Simulation summary

DFT-r2SCAN predicts that RaHfN$_2$ (I$\bar{4}$2d) has a V/N of 20.1 Å3/atom.

DFT-r2SCAN gives the (111) surface of Ag4PbMg13In2Te20 (I-4) (remark: may be polar) a surface energy per unit area of 0.41 J/m2.

r2SCAN+rVV10 gives Cd$_{14}$GeTe$_{16}$ (I$\bar{4}$2m) a ΔE$_f$ of -0.46 eV atom⁻¹.

DFT-r2SCAN gives Ba$_{16}$LaCu$_7$NpTe$_7$O$_{48}$ (Cmmm) a ΔE$_f$ of -2.16 eV atom⁻¹.

DFT-r2SCAN predicts that CsPdCu$_5$P$_2$ (P4/mmm) has a V/N of 18.2 Å3/atom.

DFT-HSE06 gives CuBe2GaTe4 (I-4) a computed minimum direct band gap of 1.87 eV.

DFT-HSE06 gives HgCdTeSe (R3m) a computed bandgap energy of 0.40 eV.

DFT-r2SCAN predicts that MgNb2O6 (P-3) has a V/N of 11.7 Å3/atom. As measured, MgNb2O6 (Pbcn) has a volume of 11.31 Å³/atom (diffraction).

DFT-r2SCAN predicts that Hf$_5$Sn$_3$ (P6$_3$/mcm) has a G of 53 GPa and a Young's modulus of elasticity of 139 GPa.

vdW-DF3-opt2 gives SnGeSe$_2$ (Pmc2$_1$) a mass density of 5.77 g/cm^3 and an energy above the convex hull of competing phases of 9 meV per atom.

DFT-r2SCAN gives Fe$_6$AlGe (P4/mmm) a maximum on-site magnetic moment of 2.65 μ_B, a net magnetization of 1.77 T, an abs(P(E$_F$)) of 26 % and an energy of the lowest non-ferromagnetic order relative to the ferromagnetic state of 115 meV per magnetic atom.

DFT-r2SCAN predicts that Hf$_3$AlN (130) (Cmcm) has a surface energy per unit area of 1.95 J/m2.

G0W0@r2SCAN (with r2SCAN's spin-orbit coupling added) predicts that monoclinic Li$_2$SnO$_3$ has a computed E$_g$^dir (G0W0+SOC) of 6.16 eV and a computed E$_g$,dir − E$_g$ (G0W0+SOC) of 0.12 eV.

DFT-HSE06 gives Ag$_2$Al$_2$SeS$_3$ (C2) a computed bandgap energy of 2.95 eV.

r2SCAN+rVV10 predicts that MgNiIn$_4$Al$_4$F$_{30}$ (P$\bar{1}$) has a V/N of 12.0 Å3/atom.

DFT-r2SCAN predicts that Ti$_3$GeO$_8$ (P$\bar{4}$m2) has a magnetic moment of 0.00 μ_B/atom.

r2SCAN+rVV10 predicts that the (2-1-11) surface plane of trigonal SrLuScGa2OS6 (#149) has a surface energy per unit area of 0.62 J/m2.

DFT-r2SCAN predicts that Ni$_3$VW$_2$O$_{12}$ (P2/c) has a maximum on-site magnetic moment of 1.45 μ_B, a net magnetization of 0.32 T, an abs(P(E$_F$)) of 83 % and an energy of the lowest non-ferromagnetic order relative to the ferromagnetic state of 14 meV per magnetic atom.

DFT-r2SCAN predicts that BiHf$_{23}$O$_{48}$ (Imm2) has a V/N of 11.2 Å3/atom.

r2SCAN, with the LDA for the positron predicts that Na$_3$LiMo$_6$Se$_8$ (P$\bar{1}$) has a lifetime of delocalized positrons in the perfect lattice of 221 ps.

DFT-r2SCAN predicts that GaAl$_2$N$_3$ (100) (Imm2) has a surface energy per unit area of 2.36 J/m2.

DFT-r2SCAN predicts that Li$_2$Mo$_2$Se$_3$ (P$\bar{1}$) has a ΔE$_f$ of -0.92 eV atom⁻¹.

r2SCAN+rVV10 predicts that AgAuSc2O4 (R-3m) has a magnetic moment of 0.00 μ_B/atom.

DFT-r2SCAN gives RbTlCa6Nb16O32 (P1) a V/N of 13.2 Å3/atom.